Calculated properties

BaZr2N3I (space group P4/nmm, No. 129) by r2SCAN+rVV10 -> volume per atom 20 A^3/atom
Cu3Be2F13 (space group R-3) by r2SCAN -> volume per atom 12 A^3/atom
Mn3IrSi (space group P2_13, No. 198), no spin by PBE -> volume per atom 12 A^3/atom
CaGe(BO3)2 (space group P-31c, No. 163) by r2SCAN -> volume per atom 10 A^3/atom
BaPbCu2F8 (space group I422, No. 97) by r2SCAN -> volume per atom 16 A^3/atom
LaLuS3 (space group Pnma) by PBE -> volume per atom 23 A^3/atom
MoReCl7 (space group C2/m) by r2SCAN+rVV10 -> volume per atom 24 A^3/atom
Cs3Fe2S4 (space group P2/m, No. 10) by r2SCAN -> volume per atom 32 A^3/atom
MgVO3 (space group P-1, No. 2), no spin by PBE -> volume per atom 10 A^3/atom; vs measured: MgVO3 (Cmmm): volume = 13.88 Å³/atom (diffraction)
LuTaO4 (lutetium tantalate) (space group P2/c, No. 13) by PBE -> volume per atom 13 A^3/atom; vs measured: volume = 11.92 Å³/atom (diffraction)
Fe3O4 (iron(II,III) oxide) (space group Imma, No. 74) by r2SCANh -> volume per atom 11 A^3/atom; vs measured: Fe3O4 (Fd-3m): volume = 10.57 Å³/atom (diffraction)
Co3CuN (space group Pm-3m, No. 221) by r2SCAN -> volume per atom 10 A^3/atom
Ba2TmTaO6 (space group Fm-3m) by PBE -> volume per atom 15 A^3/atom
Li3Y3FeGe2 (space group P-62m, No. 189) by PBE -> volume per atom 21 A^3/atom
CsBeF3 (space group Pnma, No. 62) by PBE -> volume per atom 20 A^3/atom; vs measured: volume = 18.54 Å³/atom (diffraction)
CrF2 (chromium(II) fluoride) (space group Pna2_1, No. 33) by r2SCAN+U+rVV10 -> volume per atom 13 A^3/atom; vs measured: CrF2 (P21/c): volume = 12.96 Å³/atom (diffraction)
Th3SnGe (space group Cmmm, No. 65) by r2SCAN -> volume per atom 29 A^3/atom
Fe2O(AsO4) (space group C2/c, No. 15) by HSE06 -> volume per atom 12 A^3/atom
Cu3Nb4S8 (space group P2/m, No. 10) by r2SCAN+rVV10 -> volume per atom 16 A^3/atom
Ba2Pt9Ag2Cd6 (space group R-3m, No. 166) by r2SCAN -> volume per atom 20 A^3/atom
6R-calcium digermanide by r2SCAN+rVV10 -> volume per atom 23 A^3/atom
LiNbO2 (space group P-6m2) by r2SCAN -> volume per atom 10 A^3/atom; vs measured: LiNbO2 (P63/mmc): volume = 9.66 Å³/atom (diffraction)
Ca5MgB2N6 (space group Cmmm, No. 65) by r2SCAN -> volume per atom 14 A^3/atom
Gd2BeSi2 (space group P4/mbm) by r2SCAN -> volume per atom 20 A^3/atom